First-principles data

Re2N [P63/mmc], F substituting for N, 1 in 8 by DFT-PBEsol -> unit cell dimension a 2.829 Å, cell parameter along the c axis 10.01 Å, ⟨d⟩ from the doped site to its 6 NNs 2.323 Å, relative change in mean atomic volume 1.934 %
marcasite LiO2 [Pnnm] by DFT-PBE -> unit cell dimension a 4.111 Å, cell parameter along the b axis 4.916 Å, cell parameter along the c axis 2.644 Å, mass per unit volume 2.420 g/cm^3, mean nearest-neighbor separation 1.585 Å, separation of the closest pair of atoms 1.342 Å; vs expt.: a = 3.992, b = 4.877, c = 2.961 Å (diffraction, on the paper's own axes)